Computed values

MgMn2Al5 (I4/mmm) / DFT-PBEsol / net magnetic moment: 0.00 μB/atom
MnPtPd2 (P4/mmm, tetragonal) / rMS-RPBEl / net magnetic moment: 1.12 μB/atom
IrCo5Ni4 (P3m1, trigonal) / TM / net magnetic moment: 1.15 μB/atom
H4FeO2Br2 (C2/m) / DFT-PBEsol / net magnetic moment: 0.44 μB/atom
LiVBr4 (P2/m, monoclinic), spins 120° spiral / r2SCAN+rVV10 / net magnetic moment: 0.00 μB/atom
dhcp Co (P6_3/mmc, hexagonal) / MS0 / net magnetic moment: 1.78 μB/atom; vs experiment: Co (phase not stated): saturation moment per atom 1.72 μB (saturation, low temperature)
CoPd2Ni9 (P4/mmm, tetragonal) / MS-B86bl / net magnetic moment: 0.74 μB/atom
FePd2 (Pnma, orthorhombic) / DFT (LDA) / net magnetic moment: 1.25 μB/atom
CsRbMnF5 (Pmmm, orthorhombic) / LDA+U / net magnetic moment: 0.50 μB/atom
CaLaFe4Pb4 (P4/mmm, tetragonal) / DFT-HSE06 / net magnetic moment: 1.25 μB/atom
Pd3NiAu2 (P4/mmm, tetragonal) / LDA (VWN) / net magnetic moment: 0.21 μB/atom
CeGa (Cmcm) / DFT-PBEsol / net magnetic moment: 0.45 μB/atom
RbCrVCl6 (P-31c, trigonal), +1.5% biaxial strain in the (0001) plane / DFT-HSE06 / net magnetic moment: 0.67 μB/atom
MnFe2Ni (P4/mmm), +1.6% biaxial strain in the (001) plane / DFT-PBEsol (remark: doubtful) / net magnetic moment: 0.76 μB/atom
TmMg3 (Pm-3m), on the lattice of TmIn3 / DFT-r2SCAN / net magnetic moment: 0.38 μB/atom
Sr2CoO3Cl (P4/nmm, tetragonal), spins alternating (100) planes / DFT-PBEsol / net magnetic moment: 0.00 μB/atom
Pt4AuNi5 (P4/mmm, tetragonal), spins ferromagnetic / optB86b-vdW / net magnetic moment: 0.44 μB/atom
Fe3CoMn2 (C2/m, monoclinic) / DFT-PBEsol (remark: doubtful) / net magnetic moment: 0.17 μB/atom
ScBi3Ru2O9 (C2/m, monoclinic) / SCAN+rVV10 / net magnetic moment: 0.15 μB/atom
MnGe (Pm-3m, cubic) / r2SCAN+SOC / net magnetic moment: 1.98 μB/atom; vs experiment: MnGe (cubic B20 (FeSi type), P213): saturation moment per atom 1 μB (ceramic, high-field magnetisation)
TaCo (R-3m, rhombohedral) / rSCAN / net magnetic moment: 0.80 μB/atom
Ru4PtRh3Co6 (Pm) / DFT-PBEsol / net magnetic moment: 0.80 μB/atom
PbRhF6 (R-3m, rhombohedral) / HSEsol / net magnetic moment: 0.12 μB/atom
Co2NiGa (P4/mmm, tetragonal), on the lattice of Pt2NiGa / DFT-r2SCAN / net magnetic moment: 0.97 μB/atom